Calculated properties

- Ba2SnPbO6 in P4/mmm: DFT (PBEsol) volume 15 Å³/atom
- Hf5Al2C3 in R-3m, -2.4% uniaxial strain along [11-20]: PET-OMAD-S (machine-learned potential) volume 15 Å³/atom
- orthorhombic tridymite (SiO2) in C2221: DFT (PBEsol) volume 15 Å³/atom; vs experiment: volume 15.08 Å³/atom (diffraction)
- 8H-SiC in P63mc, +0.8% biaxial strain in the (10-10) plane: EDIP (force field) volume 10 Å³/atom; vs experiment: unstrained SiC (8-layer polytype, P63mc): volume 10.34 Å³/atom (diffraction)
- ordered Mg<sub>0.5</sub>Zn<sub>0.5</sub>Cl<sub>2</sub> in P-4m2, uniaxial [110] strain of -1%: DFT-LDA volume 22 Å³/atom
- CuScF<sub>4</sub> in R-3m: SevenNet-l3i5 (machine-learned potential) volume 12 Å³/atom
- LaIrSi<sub>3</sub> in I4mm: MACE-MPA-0 (machine-learned potential) volume 18 Å³/atom; vs experiment: volume 17.99 Å³/atom (diffraction)
- AlB<sub>3</sub>N<sub>4</sub> in Imm2, P = 1 GPa: PET-OMAD-S+D3(BJ) (machine-learned potential) volume 10 Å³/atom
- Y<sub>3</sub>In<sub>2</sub>Al<sub>2</sub>GaN<sub>8</sub> in Cm, uniaxial [100] strain of +2.4%: DFT (PBEsol) volume 12 Å³/atom
- GaAlBN<sub>3</sub> in Cm, P = 16 GPa: r2SCAN+D3(BJ) volume 9 Å³/atom
- SrCu<sub>2</sub>As<sub>2</sub> in P-3m1, (0001) biaxial strain, ε = +2.4%: r2SCAN meta-GGA volume 21 Å³/atom
- ordered Sn<sub>0.375</sub>Si<sub>0.125</sub>Ge<sub>0.5</sub> in Cm, (001) biaxial strain, ε = -1%: GFN1-xTB (tight binding) volume 27 Å³/atom
- GaSc<sub>2</sub>BN<sub>4</sub> in P3m1: DFT (PBEsol) volume 12 Å³/atom
- MnNiInSn in F-43m: PET-OMat-S (machine-learned potential) volume 18 Å³/atom
- PbSiGe<sub>2</sub> in P-4m2: MACE-MPA-0 (machine-learned potential) volume 26 Å³/atom
- GST-124 in R-3m, uniaxial [1-100] strain of +2%: DFT-LDA volume 29 Å³/atom